Calculated properties

LaPt2Ge (#62); r2SCAN; volume per atom 20 Å³/atom
Na2Cr2NpS6 (#12); r2SCAN; volume per atom 21 Å³/atom
La2Ir3Ga (R-3m); r2SCAN; volume per atom 19 Å³/atom
La3FeIn3Ge2 (#189); r2SCAN; volume per atom 25 Å³/atom
YIrZn2 (Pnma); r2SCAN; volume per atom 18 Å³/atom
Y5W2C7 (#65); r2SCAN; volume per atom 15 Å³/atom
SrIn5 (#191); r2SCAN; volume per atom 28 Å³/atom
Ba8BiSb3I4 (#166); r²SCAN+rVV10; volume per atom 45 Å³/atom
Ag2Zr(PO4)2 (#147); r2SCAN; volume per atom 14 Å³/atom
Ag2SnF7 (#15); r2SCAN; volume per atom 13 Å³/atom
GdRu2Ge2 (#139); r2SCAN; volume per atom 18 Å³/atom
ScRhSi (P-62m); r2SCAN; volume per atom 16 Å³/atom
Cr2RuRh (#8); r2SCAN; volume per atom 14 Å³/atom
Pt2Cu5Au2 (#12); r2SCAN; volume per atom 14 Å³/atom
RhZnAl4 (#141); r2SCAN; volume per atom 17 Å³/atom
AcCuPuO6 (#5); r²SCAN+U; volume per atom 15 Å³/atom
TiPtZn (P-3m1); r2SCAN; volume per atom 15 Å³/atom
ScPtAu2 (#99); r2SCAN; volume per atom 18 Å³/atom
Na4RaBr6 (#63); r²SCAN+rVV10; volume per atom 29 Å³/atom
Fe2NiAl3 (#47); r2SCAN; volume per atom 12 Å³/atom
PbAcCu2F8 (I-4); r²SCAN+U; volume per atom 16 Å³/atom
Rb2PtNp3O12 (#166); r²SCAN+U; volume per atom 17 Å³/atom
CoMn3(PO4)4 (Pm); r²SCAN+U; volume per atom 11 Å³/atom
Ba3Sr6Ir (#63); r2SCAN; volume per atom 53 Å³/atom
Cs4RbTlBi2 (#187); r²SCAN+rVV10; volume per atom 50 Å³/atom
Ba4O3F (Pm-3m); r2SCAN; volume per atom 21 Å³/atom
SrPdZn2 (R-3m); r2SCAN; volume per atom 22 Å³/atom
Ca2Ir3InGa4 (P-4m2); r2SCAN; volume per atom 19 Å³/atom
C8H12ClN3O3S (P21); r²SCAN+rVV10; volume per atom 9 Å³/atom
Cs2Li2P2Se6 (#12); r²SCAN+rVV10; volume per atom 30 Å³/atom
Ti3V3Sn2 (R32); r2SCAN; volume per atom 17 Å³/atom
Na4Al3Ge3O12Cl (P-43n); r2SCAN; volume per atom 16 Å³/atom [experiment: volume 16.08 Å³/atom (diffraction)]